## SnBe₂SiP₄ in I4̄, #82
SCAN+rVV10 results
computed energy gap: 1.14 eV

## LaSrSi₃ in Cmcm, #63, V(Si) (q = 0) (site 2 of 3), supercell of 30 atoms
r2SCAN meta-GGA results
mean radial shift ⟨Δr⟩ of the defect's first neighbours (negative if inward): -0.208 Å
maximum host-atom displacement: 0.229 Å

## Zn₆Zr₂Sc in P6/mmm, #191
DFT-LDA results
electronic density of states near the Fermi level (within about 0.2 eV): 0.734 states/eV per atom

## Nb₂ZrC₃(010) surface in Immm, #71, slab thickness = 6.8 Å
r2SCAN meta-GGA results
average distance from each atom to its closest neighbor: 2.202 Å
vertical distance between the film's topmost and bottommost nuclei: 4.626 Å
shortest interatomic distance: 2.099 Å

## Cu₄TiMg in P4/mmm, #123, Mg(Ti) (q = 0), 24-atom supercell, elemental reference states
PET-OMat-S (machine-learned potential) results
defect formation energy: 0.21 eV

## Sn₄ZnRh₂ in R3̄m, #166, Ga(Zn), 1/4 substitution
DFT (PBEsol) results
substitution energy E_sub: -0.25 eV

## Ga₂In₃P₅(100) surface in Imm2, #44, slab thickness = 8.0 Å
HSE06 hybrid DFT results
computed energy gap: 1.92 eV

## Pt₄Rh₅Ir in P4/mmm, #123
BEEF-vdW results
formation energy from the elements: -0.01 eV/atom

## SrLaRu2Ge2 in P4mm
r2SCAN meta-GGA results
a: 4.359 Å
lattice parameter c: 7.184 Å

## RhTeBr in P2₁/m, #11
r²SCAN+D3(BJ) results
electron band mass: 0.35 mₑ

## MgCu2-type Al₂La, Pb(Al), 1/32 substitution
r²SCAN-L results
electronic density of states near the Fermi level (within about 0.4 eV): 0.547 states/eV per atom

## Ga2Se3 in C2/m
r2SCAN meta-GGA results
remark: doubtful
electron band mass: 0.18 mₑ

## vysotskite (PdS) in P42/m, Cl substituting for S, 1 in 16
DFT (PBEsol) results
substitution energy E_sub: 0.53 eV

## IrSi(010) surface in P2₁/c, #14, slab thickness = 11.4 Å
HSE06 hybrid DFT results
WF: 4.75 eV
lab value: IrSi (Pnma): work function 5.08 eV (photoemission in UHV)

## BiLaO₂Se in P2₁/m, #11
r2SCAN meta-GGA results
remark: doubtful
hole conductivity effective mass (directional harmonic mean): 1.009 mₑ

## Ni3CuO in Pm-3m, Cd substituting for Cu, 1 in 8
HSE06 hybrid DFT results
remark: doubtful: the cell isn't fully relaxed
electronic density of states near the Fermi level (within about 0.4 eV): 0.422 states/eV per atom

## AlSc₄Mg₃ in P4/mmm, #123, Al(Mg) (q = 0) (14-fold site), supercell of 32 atoms
r2SCAN meta-GGA results
mean radial shift ⟨Δr⟩ of the defect's first neighbours (negative if inward): -0.038 Å
maximum host-atom displacement: 0.083 Å

## RhIrBaP₂ in I4̄m2, #119
MACE-MPA-0 (machine-learned potential) results
V/N: 20.5 Å³ per atom

## MoNb₂TaS₈ in P1, #1
DFT (PBEsol) results
electronic density of states near the Fermi level (within about 0.4 eV): 0.599 states/eV per atom

## GaCoRhNb in F4̄3m, #216
DFT (PBEsol) results
V/N: 13.9 Å³ per atom

## Ga₂Al₂InIrNd in P4̄m2, #115
mBEEF results
net spin moment: 0.48 μ_B/atom

## HfZrTiPd4As4 in P1, neutral Pd vacancy (site 4 of 4), 33-atom cell
r2SCAN meta-GGA results
mean radial shift ⟨Δr⟩ of the defect's first neighbours (negative if inward): -0.032 Å
maximum host-atom displacement: 0.132 Å

## MgB7 in Imma, Sn substituting for B (site 5 of 5), 1 in 56
DFT-LDA results
remark: doubtful: it includes the strain energy of another functional's geometry
substitution energy E_sub: 6.52 eV

## B2 CuPd, Ta(Cu), 1/16 substitution
DFT (PBEsol) results
substitution energy E_sub: -2.12 eV

## CoTiSi in P2₁/m, #11
DFT (PBEsol) results
B0: 196 GPa

## PbSnLi₄I₈ in P1̄, #2
HSEsol results
remark: doubtful: it includes the strain energy of another functional's geometry
ΔE_mix vs. C2/m Li₂SnI₄ and C2/m Li₂PbI₄: 0.143 meV atom⁻¹

## Ca2Pd4InSn, (10-10) film, about 8 Å thick
mBEEF results
WF: 3.49 eV

## GeSi3 in Pmmn, (001) surface, 16.4 Å film, hydrogen-capped
r2SCAN meta-GGA results
E_vac − E_CBM: 3.79 eV

## ZnPt₉Hf₂ in P4/mmm, #123, Zr(Hf), 1/8 substitution
r2SCAN meta-GGA results
substitution energy E_sub: 0.14 eV

## Nb₆Ta in I4/mmm, #139, V(Ta) (q = 0), Ta-rich limit, 35-atom supercell
DFT (PBEsol) results
defect formation energy: 2.97 eV

## InHf₆N in R3̄, #148, P(N), 1/4 substitution
SOGGA11 results
substitution energy E_sub: 1.79 eV

## MgB4 in Pnma, Ru substituting for Mg, 1 in 8
mBJ results
remark: doubtful: the moment doesn't fit the electron count, so bands are partly filled on this k-mesh
net spin magnetic moment per cell: 0.889 μB
maximum local spin moment: 0.671 μB